Calculated properties

Zr2GeSiO8 in I-4, Ta substituting for Zr (site 2 of 2), 1 in 4 | PET-OMat-S (machine-learned potential) | substitution energy E_sub 3.1 eV
Fe2CoO3(001) surface in I4/mmm, 19.0 Å slab | DFT-PBE | density of electronic states g(E) within roughly 0.2 eV on either side of the Fermi level 0.690 states/eV per atom | spin polarisation near the Fermi level -98.48 % | maximum spin magnetic moment on a single atom 3.692 Bohr magnetons
rock-salt sodium bromide in Fm-3m | LAK | volume 26 Å³ per atom; vs experimental value: volume = 26.64 Å³/atom (diffraction)
TiTaAl4 in P2/m | PET-OMat-S (machine-learned potential) | modulus of rigidity (Hill average) 72.63 GPa | E_Hill 181.2 GPa | Poisson's ratio (Hill) 0.247 | longitudinal wave velocity of the polycrystalline aggregate 6.103 km s⁻¹ | transverse wave speed c_T in a polycrystalline solid 3.536 km s⁻¹ | Debye temperature from elastic constants 463.2 K
InAlO3 in R3c, Pb_In, site fraction 1/8 | RPBE | computed largest gap near E_F 1.145 eV | computed HOMO-LUMO energy gap ΔE_HL 0.000 eV
Ge4Si3C in P3m1, (11-20) surface, 9.5 Å film | PET-OMAD-S (machine-learned potential) | E_surf 0.9 J m-2
γ-TiCu(100) surface in P4/nmm, 7.8 Å slab | DFT (r2SCAN) | electron work function 3.5 eV
GeSi8C3 in P3m1 | DFT-PBEsol | lattice constant a 3.383 Å | cell length c 17.82 Å
Hf2PtCu(110) surface in P4/mmm, 7.0 Å slab | optB88-vdW (remark: doubtful: it includes the strain energy of another functional's geometry) | E_surf 1.8 J m-2
ScGeSbTe4 in R3m, v_Te⁰ (next to 3 Sb and 3 Sc), 28-site supercell, all Δμ = 0 relative to the elemental phases | rVV10 | ΔE_f 2.7 eV
NbWSSe3 in Pmm2, Ta_Nb (next to 4 S and 2 Se), site fraction 1/4 | DFT (LDA) (remark: doubtful: it includes the strain energy of another functional's geometry) | substitution energy E_sub 0.1 eV
CuPt-ordered Al0.5Ga0.5As(11-20) surface in R3m, 8.1 Å slab | DFT-PBE | E_surf 0.6 J m-2